Simulation summary

Task: estimate the DFT (r2SCAN) result for hcp cobalt metal [P6_3/mmc].
Answer: electronic DOS in a window of about ±0.2 eV centered on the Fermi energy 0.775 states/eV per atom, electron spin polarization in an energy window around EF -68.03 % and highest spin moment of any atom 1.818 μ_B
When Co (P63/mmc) is measured, the ordered moment is 1.71 μB (powder, for Co).

Task: estimate the MS2 result for WIrTiAl intermetallic [F-43m] (keeping the NbIrTiAl lattice).
Answer: electronic DOS in a window of about ±0.2 eV centered on the Fermi energy 0.908 states/eV per atom, mean carrier speed at the Fermi energy 3.189 10⁵ m/s, electron spin polarization in an energy window around EF -18.22 % and highest spin moment of any atom 1.010 μ_B

Q: What does DFT (r2SCAN) give for TaNiCuZn [F-43m]?
A: The electronic DOS in a window of about ±0.2 eV centered on the Fermi energy is 0.370 states/eV per atom, the mean carrier speed at the Fermi energy is 3.847 10⁵ m/s, the direction-averaged ωp is 3.340 eV and the (ρλ)_avg over directions is 18.26 10⁻¹⁶ Ω m².

Task: estimate the optB88-vdW result for Ru2Al3 intermetallic [P-3m1].
Answer: electronic DOS in a window of about ±0.2 eV centered on the Fermi energy 0.389 states/eV per atom

Task: estimate the mBEEF result for HfNiBi [F-43m] (+3% biaxial strain in the (110) plane, other dimensions held).
Answer: electronic DOS in a window of about ±0.2 eV centered on the Fermi energy 0.609 states/eV per atom, mean carrier speed at the Fermi energy 4.683 10⁵ m/s, energy difference ΔE with respect to the unstrained lattice 26.21 meV atom⁻¹ and mean in-plane stress (negative in compression) 6.688 GPa

Q: What does hybrid DFT (HSE06) give for VCuAl2 intermetallic [P4/mmm] (keeping the VPtAl2 lattice)?
A: The electronic DOS in a window of about ±0.2 eV centered on the Fermi energy is 0.247 states/eV per atom and the mean carrier speed at the Fermi energy is 5.112 10⁵ m/s.

Task: estimate the HSE06+D3(BJ) result for Pt2S3Se3Ta [P3m1] (-2.4% [1-100] uniaxial strain, lateral dimensions fixed).
Answer: electronic DOS in a window of about ±0.2 eV centered on the Fermi energy 0.190 states/eV per atom, energy difference ΔE with respect to the unstrained lattice 6.535 meV atom⁻¹ and stress along the uniaxial loading direction (positive for tension) -4.785 GPa

Task: estimate the r²SCAN+D3(BJ)-ATM result for LaPdZn2 intermetallic [R3m].
Answer: electronic DOS in a window of about ±0.2 eV centered on the Fermi energy 0.645 states/eV per atom and mean carrier speed at the Fermi energy 4.215 10⁵ m/s